iridium silicide (IrSi₆₄) in R-3m, no. 166, (10-11) surface by r2SCAN → WF 4.77 eV
yttrium zirconium boride (YZrB₄) in Pmmm, no. 47 by r2SCAN → magnetic moment 0.00 μB/atom
SnSiTe₃ in P-31m, no. 162, (0001) surface by the study of adsorption in HSE06 (starting from r²SCAN+rVV10's structures) → CO adsorption energy (HSE06) 0.03 eV
Ti₃GeO₈ in C222, no. 21, start: r²SCAN by G0W0 from r²SCAN → G0W0-corrected r2SCAN minimum direct band gap 4.21 eV, E_g,dir − E_g (G0W0 on r2SCAN) 0.03 eV
bismuth scandium selenide (Bi₃ScSe₆) in P2₁/m, no. 11 by r²SCAN+rVV10 → volume per atom 27.4 Å3/atom
Ca2Ti3O8 in C2/m by PBE0 → DFT-PBE0 energy gap E_g 5.17 eV
YNiCu intermetallic in Pmma, no. 51 by r2SCAN → ρ_calc 6.62 g/cm^3, decomposition energy (negative if stable) 23 meV/atom, crystal binding energy relative to isolated atoms 4.50 eV/atom, DOS at the Fermi level 0.68 per eV per atom
beta-MoSi2 in P6222 by DD-RSH-CAM with spin-orbit coupling → calculated difference between the lowest direct and fundamental band gaps (E_dir − E_g) in DD-RSH-CAM 0.52 eV
gadolinium molybdenum oxide (Gd₂Mo₄O₁₅) in P-1, no. 2 by r²SCAN+U → volume per atom 15.2 Å3/atom [measured: volume 15.09 Å³/atom (296 K, diffraction)]
P₄O₇S in P-1, no. 2 by r²SCAN+rVV10 → ε_STH − ε_VBM 1.90 eV, self-trapping energy E_ST of a hole 0.636 eV
ordered FeGa₀.₂Al₀.₈ in Pmmm, no. 47 by r2SCAN → enthalpy of formation -0.19 eV/atom
magnesium cadmium tungsten oxide (Mg₂CdWO₆) in R3, no. 146 by r2SCAN → ρ_calc 6.47 g/cm^3, decomposition energy (negative if stable) 26 meV/atom, crystal binding energy relative to isolated atoms 5.36 eV/atom
InSbSe in Pnma, no. 62 by r²SCAN+rVV10 → enthalpy of formation -0.46 eV/atom
zincblende MgSe by HSE06 → calculated min. direct gap 3.60 eV, ρ_calc 3.24 g/cm^3, decomposition energy (negative if stable) 6 meV/atom [measured: band gap 4.05 eV (zinc blende, 300 K); MgSe (rock salt, Fm-3m): density 4.21 g/cm³]
NiTa2O6 in P42/mnm by r²SCAN+U → magnetic moment 0.00 μB/atom
ordered RuSe₀.₅S₁.₅ in P2₁, no. 4 by r2SCAN → volume per atom 15.6 Å3/atom
titanium molybdenum carbide (Ti₄MoC₄) in I4/m, no. 87 by PBEsol → magnetic moment 0.00 μB/atom
MgGeTeO₆ in R3, no. 146 by r²SCAN+U, scaled to measurement → E_em(Mn²⁺) from r²SCAN+U 2.05 eV
erbium bismuth oxide (ErBiO₃) in R3c, no. 161, (11-20) surface by r2SCAN → H₂ adsorption energy ΔE_ads in the molecular state from r2SCAN -0.20 eV
Y8CN3 in R-3m, compare: mixture by PBEsol → volume calculated with the PBEsol functional 20.72 Å3/atom, E_f (PBEsol) -0.989 eV/atom, maximum local magnetic moment (PBEsol) 0.00 Bohr magnetons
calcium tin oxide (CaSn₂O₃) in Pnma, no. 62 by DD-r²SCANH with spin-orbit coupling → DD-r²SCANH E_g(min. direct) − E_g(fundamental) 0.32 eV
hexagonal WSi2 in P6222 by r²SCAN+rVV10 → shear modulus of elasticity 169 GPa, Young's modulus (Y) 410 GPa [measured: WSi2 (I4/mmm): shear modulus 204 GPa, Young's modulus 468 GPa]
Mg4GeSi in R-3m, neutral Mg vacancy, Mg-rich by r2SCAN → formation enthalpy 1.67 eV
rubidium calcium hydride (Rb₂CaH₄) in I4/mmm, no. 139 by r2SCAN → volume per atom 21.2 Å3/atom [measured: volume 21.43 Å³/atom (diffraction)]
BeB₂C₂ in Pmmn, no. 59 by HSE06 → calculated min. direct gap 1.65 eV
spinel HgCr₂O₄ by r2SCAN (remark: the magnetic order is undecided) → highest magnetic moment on any atom 2.47 Bohr magnetons, volume magnetization μ_0M 0.85 T, E(lowest non-FM order) − E(FM) -1 meV per magnetic atom [measured: ordered moment 1.74 μB (for Cr, assuming a single magnetic phase, at a low temperature, by neutron diffraction, on a polycrystal)]
Ti₃Ni₂Zn₃ intermetallic in P4/mmm, no. 123 by r2SCAN → weighted surface energy of the Wulff shape 1.53 J/m², surface area fraction of the dominant form on the equilibrium crystal shape 34 %, flatness of the Wulff polyhedron 1.231, elongation ratio of the Wulff shape 1, ECS sphericity 0.92, ΔE_f (5 nm particle) -0.079 eV/atom
copper germanide (Cu₆Ge) in R-3, no. 148 by r2SCAN → shear modulus of elasticity 51 GPa, Young's modulus (Y) 139 GPa
scandium zirconium telluride (ScZrTe₄) in P2/m, no. 10 by r²SCAN+D4 → ρ_calc 5.79 g/cm^3, decomposition energy (negative if stable) 62 meV/atom, DOS at the Fermi level 0.35 per eV per atom
hafnium molybdenum antimonide (HfMoSb₄) in Cm, no. 8 by HSE06+D3 → ρ_calc 9.83 g/cm^3, decomposition energy (negative if stable) 7 meV/atom
Bi₂GeSe₄ in R3m, no. 160 by vdW-DF-cx → ρ_calc 7.22 g/cm^3, decomposition energy (negative if stable) 28 meV/atom
gadolinium cobalt gallium carbide (Gd₂Co₂GaC) in Immm, no. 71 by r2SCAN → enthalpy of formation -0.37 eV/atom